Computed values

Crystal	Symmetry	Case	Theory	Remark	Result	measured
Ta2NbW5	P2/m, monoclinic	hafnium-on-tantalum substitution (next to 2 Nb, 2 Ta and 4 W), with 12.5% hafnium	r2SCAN	-	density of states within about 0.4 eV of the Fermi level 0.592 states/eV per atom	-
VMo	Pmmn, orthorhombic	tantalum-on-vanadium substitution (next to 8 Mo and 6 V), with 25% tantalum	r²SCAN-L	-	density of states within about 0.4 eV of the Fermi level 0.849 states/eV per atom	-
La4Te2SeS	P2/m, monoclinic	-	r2SCAN	doubtful: the average over energy may be far from the value at the Fermi level itself, and can even change the other way	density of states within about 0.4 eV of the Fermi level 0.509 states/eV per atom	-
Ba8Pd3P	R-3m	As substituting for P, 1 in 4	PBEsol	-	density of states within about 0.4 eV of the Fermi level 0.795 states/eV per atom	-
Sc5SeS5	P-1, triclinic	hafnium-on-scandium substitution (site 2 of 3), 1-in-15 replacement	r2SCAN	-	density of states within about 0.4 eV of the Fermi level 0.379 states/eV per atom	-
Ta5Al3	Fmmm, orthorhombic	scandium-on-tantalum substitution (14-fold site), 1-in-20 replacement	r2SCAN	-	density of states within about 0.4 eV of the Fermi level 0.478 states/eV per atom	-
B2 FeAl	-	-	LDA	-	density of states within about 0.4 eV of the Fermi level 1.199 states/eV per atom; spin polarisation near the Fermi level -48.49 %; largest spin moment on one atom 0.648 μB	ordered moment 0 μB (for Fe)
CaScAu4	P4/mmm	-	BEEF-vdW	-	density of states within about 0.4 eV of the Fermi level 0.471 states/eV per atom	-
Nb2MnPd	P4/mmm, tetragonal	-	PBEsol	-	density of states within about 0.4 eV of the Fermi level 0.838 states/eV per atom	-
HfNbCoSi2	C2/m	Ga substituting for Si (next to 3 Co, 4 Hf, 1 Nb and 1 Si), 1 in 12	r²SCAN+SOC	-	density of states within about 0.4 eV of the Fermi level 0.561 states/eV per atom	-
Hf5TiC6	P4/mmm, tetragonal	neutral carbon monovacancy (site 3 of 4), 48-site supercell	r²SCAN-L	-	density of states within about 0.4 eV of the Fermi level 0.179 states/eV per atom	-
Nb5SnGe2	Fmmm, orthorhombic	-	rev-vdW-DF2	-	density of states within about 0.4 eV of the Fermi level 0.466 states/eV per atom	-
Nb2Pt3S8Se2	P-3m1	neutral Se vacancy, 45-atom cell	r²SCAN+D3(BJ)	doubtful: the cells may differ in a second way, such as a distortion that only some of them made, so their differences needn't come from the stated change	density of states within about 0.4 eV of the Fermi level 0.292 states/eV per atom	-
LiBa3Nb2O9	P-3m1	-	BEEF-vdW	-	density of states within about 0.4 eV of the Fermi level 0.680 states/eV per atom	-
Ru2Pd2SbAs	P-4m2, tetragonal	-	PBEsol	-	density of states within about 0.4 eV of the Fermi level 0.561 states/eV per atom; shear modulus (Hill average) 58.44 GPa; Young's modulus (Hill average) 158.3 GPa; energy of mixing from RuPdSb and RuPdAs in the F-43m structure 9.397 meV/atom; Poisson's ratio (Hill average) 0.355; longitudinal speed of sound in a polycrystal 5.086 km/s	-
Co6HfZr2Si6	I4/mmm	Ni substituting for Co (site 2 of 2), 16.7% Ni	LDA+SOC	-	density of states within about 0.4 eV of the Fermi level 0.633 states/eV per atom; net spin moment of the cell 0.101 μB; largest spin moment on one atom 0.064 μB; largest orbital moment on one atom, in size 0.005 μB	-